compound & symmetry & system & functional & remark & result & experiment \\
\hline
Pb$_5$Sb$_2$OTe & P4/mmm, tetragonal & - & r2SCAN & - & N(E) within ~0.2 eV of E$_F$ 0.111 states/eV per atom & - \\
La-Au-Ga compound LaAuGa$_6$ & P4/mmm, tetragonal & - & PET-OMat-S (machine-learned potential) & - & Voigt–Reuss–Hill shear modulus 27.25 GPa; aggregate Young's modulus Y (VRH) 72.20 GPa; C$_{11}$ 88.06 GPa; C$_{12}$ 65.40 GPa; C$_{13}$ 46.40 GPa; C$_{33}$ 127.3 GPa & - \\
Hf4O2AsTe & P-6m2 & - & BEEF-vdW & - & E$_f$ -1.28 eV/atom & - \\
platinum zinc antimonide Pt$_3$Zn$_2$Sb & P$\bar{3}$m1, trigonal & - & SevenNet-l3i5 (machine-learned potential) & - & C$_{11}$ 193.1 GPa; C$_{12}$ 144.0 GPa; C$_{13}$ 117.3 GPa; C$_{33}$ 120.8 GPa; C$_{44}$ 8.14 GPa & - \\
Zr-V compound ZrV$_2$ & I4/mmm, tetragonal & - & r2SCAN & - & N(E) within ~0.2 eV of E$_F$ 1.171 states/eV per atom; average electron speed at the Fermi level 2.690 10⁵ m/s; Drude plasma energy ħω_p averaged over directions 4.204 eV; unscreened plasma energy in the basal plane 4.446 eV; free-carrier plasma energy in the c direction 3.671 eV; product of resistivity and electron mean free path, averaged over directions 8.799 10⁻¹⁶ Ω m² & - \\
orthorhombic PbBr$_2$ & - & - & LDA & - & mean atomic volume 28.2 Å3/atom & volume = 30.32 Å³/atom (diffraction) \\
LiNbO2 & P63/mmc & - & r²SCANh & - & computed band-gap energy 2.39 eV & - \\
niobium titanium platinum selenide NbTiPtSe$_6$ & P3m1, trigonal & - & PBEsol+DMFT & - & largest long-lived d-shell local moment in the paramagnetic state 0.205 μ_B; max. d-shell μ$_{inst}$ 1.714 μ_B; quasiparticle mass enhancement 1.136 & - \\
sodium tantalum oxide NaTaO$_2$ & P6$_3$/mmc, hexagonal & - & LDA & without LO-TO splitting & highest phonon wavenumber at q = 0 (without LO–TO splitting) 675 1/cm & - \\
NaAuS2 & Pmmm & - & PBEsol & - & computed band-gap energy 0.00 eV & - \\
Ag-Zn-Bi compound AgZnBi & C2/m, monoclinic & - & r2SCAN & without LO-TO splitting & highest phonon wavenumber at q = 0 (without LO–TO splitting) 161 1/cm & - \\
KNa3SiCN4 & Cm & - & r2SCAN & - & mean atomic volume 15.8 Å3/atom & - \\
rubidium scandium telluride RbScTe$_2$ & R$\bar{3}$m, rhombohedral & +0.5% uniaxial strain along [1-100] & PBEsol & - & computed minimum direct band gap 1.254 eV & - \\
Ni-Co-Pt compound NiCo$_2$Pt & P4/mmm, tetragonal & - & PBEsol & - & E$_f$ -0.06 eV/atom & - \\
Co-Pd-Ag-In compound CoPdAg$_2$In & P3m1, trigonal & - & PBEsol & - & E$_f$ 0.18 eV/atom & - \\
LaBiRuAlO$_6$ & R3, rhombohedral & at 3 GPa & SevenNet-0 (machine-learned potential) & - & mean atomic volume 11.8 Å3/atom & - \\
silver zinc lead telluride Ag$_2$ZnPbTe$_4$ & I$\bar{4}$2m, tetragonal & at 3 GPa & HSE06 & - & computed band-gap energy 0.00 eV & - \\
CdZn5S4Se2 & P3m1 & +1.12% shear strain between [11-20] and [1-100] & TASK & - & computed minimum direct band gap 2.296 eV & - \\
lead tin sulfide PbSnS$_2$ & R$\bar{3}$m, rhombohedral & +1.5% biaxial strain in the (0001) plane & LDA & - & computed band-gap energy 0.00 eV & unstrained PbSnS2 (Pnma): optical gap = 1.05 eV \\
rhombohedral LaFeO3 & R-3c & - & PBEsol & doubtful & mean atomic volume 11.2 Å3/atom & LaFeO3 (Pnma): volume = 12.11 Å³/atom (diffraction) \\
Zr$_3$N$_2$S & P6$_3$/mmc, hexagonal & - & PBEsol & - & lowest zone-centre optic mode frequency (negative when imaginary) 84.97 1/cm; phonon contribution to the basal-plane electrical resistivity at 300 K 35.37 μΩ cm; phonon-limited resistivity along the c axis at 300 K 31.30 μΩ cm; λ 0.350; electron mean free path at 300 K 7.067 nm & - \\
sodium scandium bismuth oxide NaScBi$_2$O$_6$ & R3, rhombohedral & +3% biaxial strain in the (0001) plane & r²SCAN+D3(BJ) & doubtful & static relative permittivity 24.6 & - \\
Ba$_4$Te$_3$O & Pm$\bar{3}$m, cubic & - & HSE12 & - & computed minimum direct band gap 2.162 eV; directional harmonic mean hole mass ⟨1/m$_h$*⟩⁻¹ 1.226 m_e & - \\
Ca2HfOS3 & Immm & - & DD-r²SCANH & - & computed band-gap energy 2.91 eV & - \\